Computed values

When CsKRuF$_{6}$ [F$\bar{4}$3m] is calculated with DFT-LDA, the computed E$_{gap}$ is 0.0 eV.
We ran PBE+D3 on cubic BaF$_{2}$ [Fm$\bar{3}$m] and found that its frequency of the lowest Γ-point optical mode (negative values denote imaginary frequencies) is 172.4 cm^-1, its mean electronic dielectric constant ε$_{∞}$ is 2.354, its mean long-wavelength refractive index is 1.534 and its Δn (n$_{e}$ − n$_{o}$) is 0.000. Experiment gives it an electronic permittivity of 2.16 and a refractive index of 1.48.
When ordered Mg$_{0.25}$Zn$_{0.75}$S [Pmm2] (biaxially strained by +3% in the (001) plane, cell otherwise fixed) is calculated with HSE06@PBE, the computed E$_{gap}$ is 3.0 eV. Measurements on Mg0.25Zn0.75S (alloy, P63mc) find a band gap of 3.95 eV (film, 300 K, optical transmission).
When AuSn8Sb [C222] (+0.75% biaxial strain in the (001) plane) is calculated with PET-OMAD-S (machine-learned potential), the E$_{strained}$ − E$_{unstrained}$ is 0.514 meV/atom and the average of the two in-plane principal stresses (tension taken as positive) is 0.408 GPa.
We ran MACE-MPA-0 (machine-learned potential) on ordered SrHf$_{0.5}$Ti$_{0.5}$O$_{3}$ [Amm2] (ε_[010] = -4.5%, uniaxial) and found that its cell volume per atom is 13 Å^3/atom.
When HgCdSe2 [P3m1] (at 3 GPa) is calculated with MACE-MPA-0 (machine-learned potential) (remark: without LO-TO splitting), the top zone-centre optical mode is 177 cm^-1.
We ran GGA-PBEsol on Sc3PO7 [R3m] (on the lattice of Ga3PO7) and found that its mean NN distance is 1.716 Å and its ⟨d⟩ from the Sc site to its 5 NNs is 1.961 Å.
We ran GGA-PBEsol on NbMo [Cmmm] ((100) biaxial strain, ε = +3%) (remark: without LO-TO splitting) and found that its top zone-centre optical mode is 226 cm^-1.
When Nb2TaVO8 [Cmm2] is calculated with GGA-PBEsol (remark: not the ground state), the mass density is 6.683 g cm⁻³, the mean NN distance is 1.996 Å, the unit cell dimension a is 6.729 Å, the lattice parameter b is 6.791 Å, the lattice parameter c is 5.935 Å and the ⟨d⟩ from the Ta site to its 6 NNs is 2.013 Å.
When thallium platinum nickel hydride (Tl4PtNiH4) [P4/mmm, #123] is calculated with GGA-PBEsol, the N(E) within ~0.2 eV of E$_{F}$ is 0.230 states/eV per atom.
We ran DFT-LDA on CoNi3Si8 [P4/mmm] (+3.38% shear strain between [110] and [001]) and found that its computed E$_{gap}$ is 0.0 eV.
We ran rev-vdW-DF2 on GeF$_{2}$ [P2$_{1}$2$_{1}$2$_{1}$] and found that its unit cell dimension a is 4.569 Å, its lattice parameter b is 5.193 Å, its lattice parameter c is 7.959 Å, its mass density is 3.891 g cm⁻³, its mean NN distance is 1.908 Å and its minimum nearest-neighbour distance for Ge is 1.901 Å. Experiment gives GeF2 (P212121) a = 4.682, b = 5.158, c = 8.312 Å (diffraction, on the paper's own axes) and a density of 3.64 g/cm³ (orthorhombic, 298 K).
We ran PBE+D3(BJ) on ordered W$_{0.5}$Mo$_{0.5}$S$_{1.5}$Se$_{0.5}$ [P3m1] ((0001) biaxial strain, ε = +1%) and found that its frequency of the lowest Γ-point optical mode (negative values denote imaginary frequencies) is 30.48 cm^-1.
When Cd4SeTe3 [Pmm2] (-4.5% biaxial strain in the (100) plane) is calculated with r²SCAN, the unit cell dimension a is 4.783 Å, the lattice parameter b is 8.728 Å, the lattice parameter c is 6.142 Å, the mass density is 5.903 g cm⁻³, the mean NN distance is 2.712 Å and the minimum first-shell coordination distance d$_{min}$ of Te is 2.773 Å.
When ordered Al$_{0.75}$In$_{0.25}$N [I4/mmm] is calculated with GGA-PBEsol, the cell volume per atom is 10 Å^3/atom.
We ran PET-MAD-S 1.6 (machine-learned potential) on La2PdCuSb4 [P-4m2] (+1.5% biaxial strain in the (001) plane) and found that its E$_{strained}$ − E$_{unstrained}$ is 2.875 meV/atom and its average of the two in-plane principal stresses (tension taken as positive) is 1.230 GPa.